Simulation summary

1. Co2RuO4 (Imma), +1% uniaxial strain along [010]: DFT-PBE d_max from Co to its first coordination shell 1.963 angstrom, mean strain normal to the load axis -0.314 %
2. ordered GeS₀.₅Se₁.₅, isolated sheet, on the lattice of Sn2SSe3: rSCAN (remark: doubtful) VBM depth below vacuum 6.7 eV
3. PdNi (P-6m2), +1.5% biaxial strain in the (10-10) plane: DFT-PBEsol magnetization M 0.6 μ_B/atom
4. HfTiCN (P3m1): PW91 theoretical E_g 0.0 eV
5. CsO3Cl (R3m): DFT (LDA) B_0 26 GPa
6. AgAuV₂O₄ (Ama2): PBE+U average volume per atom 13 Å³ per atom
7. HgZnSeTe (R3m), -1% uniaxial strain along [0001]: PBE0 theoretical E_g 1.1 eV
8. ordered Ta₀.₄Nb₀.₆C (R-3m): DFT-PBE formation enthalpy -0.6 eV per atom
9. B2NP (R3m): DFT-PBE (remark: without LO-TO splitting) maximum zone-center phonon frequency (no LO-TO splitting) 971 cm⁻¹
10. Ta2S5 (Cmmm): PW91 (remark: doubtful: it includes the strain energy of another functional's geometry) formation enthalpy -0.7 eV per atom
11. NbCo2 (Fd-3m), -0.5% biaxial strain in the (111) plane: PET-OMat-S (machine-learned potential) elastic strain energy 0.814 meV/atom, mean in-plane stress (negative in compression) -2.126 GPa
12. ordered MoS₀.₅Se₁.₅ (P-3m1), -1.5% biaxial strain in the (0001) plane: r2SCAN+D3(BJ) average volume per atom 19 Å³ per atom
13. Hg₃SSeTe (P3m1), -0.8% biaxial strain in the (0001) plane: PET-OMat-S (machine-learned potential) elastic strain energy 0.944 meV/atom, mean in-plane stress (negative in compression) -0.578 GPa
14. Rb₂LiCo₃F₁₂ (C2/m): PBE+U formation enthalpy -2.6 eV per atom
15. HfFeP (Pnma): DFT-PBE lattice constant a 6.238 angstrom, b 3.730 angstrom, lattice parameter c 7.023 angstrom; vs measured: a = 6.247, b = 3.718, c = 7.137 Å (on the paper's own axes)
16. ordered TiS₀.₅Se₀.₇₅Te₀.₇₅ (P3m1): r2SCAN+rVV10 density of electronic states g(E) within roughly 0.4 eV on either side of the Fermi level 0.348 states/eV per atom
17. PbB₂GeO₆ (R-3): DFT-PBE electron effective mass 0.54 m_0
18. α-Ta2C (P-3m1), -1.5% biaxial strain in the (0001) plane: DFT (r2SCAN) average volume per atom 14 Å³ per atom; vs measured: unstrained Ta2C (P-3m1): volume 13.77 Å³/atom (293 K, diffraction)
19. YAlO3 (R32): DFT-PBE B_0 171 GPa; vs measured: YAlO3 (Pnma): bulk modulus 204 GPa (room-temperature measured value quoted from Poirier)
20. WSSe, isolated sheet, +2% biaxial strain in its plane: PET-OMat-S (machine-learned potential) elastic strain energy 11.25 meV/atom, mean normal membrane stress (tension positive) 2.856 N/m
21. lithium gallium telluride (R3m): MACE-MPA-0 (machine-learned potential) Hill-averaged shear modulus G_H 10.24 GPa, Hill Young's modulus E_H 27.25 GPa, c11 41.81 GPa, c12 22.39 GPa, c13 15.61 GPa, c33 49.33 GPa
22. PbSiAs₂ (R3m): MS2 density of electronic states g(E) within roughly 0.2 eV on either side of the Fermi level 0.434 states/eV per atom, ⟨v_F⟩ 6.874 10⁵ m/s
23. W₃PtS₈ (P-6m2): rev-vdW-DF2 average volume per atom 18 Å³ per atom
24. ordered RbTa₀.₅Nb₀.₅O₃ (Pmm2), at 5 GPa: HSE06@PBE theoretical E_g 3.9 eV
25. CuO, sheet: DFT (LDA) (remark: without LO-TO splitting) maximum zone-center phonon frequency (no LO-TO splitting) 552 cm⁻¹
26. ZnCd3Te4 (P-43m): DFT (r2SCAN) lattice constant a 6.450 angstrom, mass density 5.650 g cm⁻³, average nearest-neighbor distance 2.734 angstrom
27. InGaAl₄N₆ (P3m1): PET-OMat-S (machine-learned potential) formation enthalpy -1.0 eV per atom
28. Ta2O5 (Pbam), +1.2% biaxial strain in the (010) plane: DFT (LDA) theoretical minimum direct energy gap 2.874 eV; vs measured: unstrained Ta2O5 (Amm2): band gap 4.0 eV (powder, diffuse reflectance)
29. spinel mercury chromium sulfide, -1% uniaxial strain along [110]: DFT-PBEsol density of electronic states g(E) within roughly 0.4 eV on either side of the Fermi level 0.247 states/eV per atom, spin polarization near the Fermi level 86.81 %, maximum atom-resolved spin moment 2.862 μB, elastic strain energy 0.584 meV/atom, uniaxial tensile stress (negative in compression) -0.891 GPa; vs measured: HgCr2S4 (Fd-3m): ordered moment 2.7 μB (for Cr, give or take 0.1, at 1.5 K, by neutron diffraction, on a powder)
30. FeCoPd2 (F-43m): DFT-PBE formation enthalpy 0.1 eV per atom
31. GaSiGe₂ (P2): DFT (LDA) average volume per atom 17 Å³ per atom
32. YRu2Si2 (I4/mmm), at 12 GPa: RPBE density of electronic states g(E) within roughly 0.2 eV on either side of the Fermi level 0.523 states/eV per atom